When Hf$_{3}$O$_{8}$Zr (P$\bar{1}$, triclinic) (46% unlike-species pairs, P$\bar{1}$ ordering) is calculated with MACE-MPA-0 (machine-learned potential), the atomic volume is 11.9 Å^3/atom.
When Ga$_{3}$InS$_{4}$ (P3m1, trigonal) (+2% biaxial strain in (0001), no Poisson relaxation) is calculated with r2SCAN+D3(BJ), the CBM effective mass is 0.21 m₀.
We ran PET-OMat-S (machine-learned potential) on rock-salt SrTe (Fm-3m) and found that its atomic volume is 38.0 Å^3/atom.
We ran DFT (PBEsol) on Hf$_{3}$O$_{8}$Ti (P$\bar{4}$m2, tetragonal) (lattice parameters set to Hf$_{3}$ZrO$_{8}$ values) (remark: without LO-TO splitting) and found that its highest phonon wavenumber at q = 0 (without LO–TO splitting) is 675 cm^-1.
We ran DFT-LDA on CPb$_{3}$ (Pm, monoclinic) (remark: doubtful: it includes the strain energy of another functional's geometry) and found that its enthalpy of formation is 0.71 eV atom⁻¹.
We ran SevenNet-l3i5 (machine-learned potential) on Li$_{2}$MgSn (Fm$\bar{3}$m, cubic) and found that its atomic volume is 18.6 Å^3/atom.
When LaNi$_{2}$Sn$_{2}$ (I4/mmm, tetragonal) is calculated with DFT (PBEsol), the enthalpy of formation is -0.56 eV atom⁻¹.
When AgMo$_{3}$ (Pm$\bar{3}$m, cubic) is calculated with DFT-LDA, the C$_{44}$ is 167.7 GPa, the Poisson's ratio (Voigt–Reuss–Hill average) is 0.331, the isotropic aggregate V$_{P}$ is 6.012 km s⁻¹, the S-wave velocity of the polycrystalline material is 3.019 km s⁻¹ and the Debye temperature from elastic constants is 407.7 K.
When alpha-iron is calculated with DFT (PBEsol), the net magnetic moment μ is 2.10 μ_B/atom. Experiment gives it a saturation moment per atom of 2.221 μB (0 K).
When HfPb$_{3}$S$_{9}$Sn$_{2}$ (Cmmm, orthorhombic) is calculated with r2SCAN meta-GGA (remark: doubtful), the mean density of states in a window of roughly ±0.4 eV centred on E$_{F}$ is 0.217 states/eV per atom.
When As$_{3}$Nb$_{2}$P$_{5}$W$_{2}$ (Cm, monoclinic) ([010] axis strained uniaxially by +2%) is calculated with r2SCAN meta-GGA, the cell length a is 8.856 Å, the length of lattice vector b is 3.344 Å, the unit-cell parameter c is 13.37 Å, the density ρ is 7.873 g/cm^3, the mean distance to the closest neighbouring atom is 2.485 Å and the d$_{min}$(W–first shell) is 2.495 Å.
We ran SevenNet-l3i5 (machine-learned potential) on As$_{2}$Ga$_{2}$InN (P3m1, trigonal) and found that its C$_{44}$ is 15.26 GPa, its Poisson's ratio (Voigt–Reuss–Hill average) is 0.412, its H$_{V}$ (empirical estimate) is 1.793 GPa, its isotropic aggregate V$_{P}$ is 3.794 km s⁻¹, its S-wave velocity of the polycrystalline material is 1.471 km s⁻¹ and its Debye temperature from elastic constants is 179.7 K.
When Al$_{2}$LaO$_{6}$Y (I$\bar{4}$2m, tetragonal) (ε$_{biax}$ = -1.5% in the (001) plane) is calculated with HSE06@PBE, the theoretical E$_{g}$^dir is 5.285 eV.
When GeBi3SbTe7 (P3m1) (+2.4% biaxial strain in the (0001) plane) is calculated with GLLB-SC, the CBM effective mass is 0.14 m₀.
We ran HSE06@PBE on Li2HfMoO6 (R3) and found that its theoretical E$_{g}$ is 4.35 eV.
We ran rigid-ion Morse (force field) on wurtzite zinc oxide and found that its atomic volume is 11.6 Å^3/atom. As measured, it has a volume of 11.80 Å³/atom (diffraction).
When O$_{6}$SbSn$_{2}$V (Amm2, orthorhombic) is calculated with DFT (PBE), the wavenumber of the lowest-lying optical phonon at the Brillouin zone centre (negative if imaginary) is -123.3 cm^-1.
When silica (C2/c, monoclinic) ([001] axis strained uniaxially by -1.5%) is calculated with BKS (force field) (remark: doubtful: it relaxed to a cell whose proportions differ from the given one's by over 8%), the atomic volume is 13.1 Å^3/atom. Experimentally, unstrained SiO2 (C2/c) has a volume of 17.22 Å³/atom (diffraction).
We ran rev-vdW-DF2 on SeTe$_{3}$Zr$_{2}$ (P3m1, trigonal) (ε$_{biax}$ = -0.5% in the (0001) plane) and found that its energy relative to the unstrained structure is 0.527 meV/atom and its mean in-plane stress (negative in compression) is -0.568 GPa.
We ran PBE+U on KMn4SbO7 (Cmc21) and found that its atomic volume is 14.1 Å^3/atom.
We ran AM05 on rutile TiO2 (P42/mnm) (remark: doubtful: it includes the strain energy of another functional's geometry) and found that its structural energy difference relative to the P6222 form is -35.20 meV/atom.
When Na$_{4}$SSe (P4/mmm, tetragonal) (ε$_{biax}$ = -1% in the (001) plane) is calculated with DFT-LDA (remark: doubtful), the orientationally averaged effective hole mass (harmonic average) is 0.746 m₀.
We ran PBE+D3(BJ) on Mo$_{3}$S$_{8}$V (P$\bar{6}$m2, hexagonal) (ε$_{biax}$ = -4.5% in the (0001) plane) and found that its net magnetic moment μ is 0.03 μ_B/atom.
When Nb$_{2}$P$_{3}$Ta (Immm, orthorhombic) is calculated with DFT-LDA, the mean density of states in a window of roughly ±0.2 eV centred on E$_{F}$ is 0.634 states/eV per atom.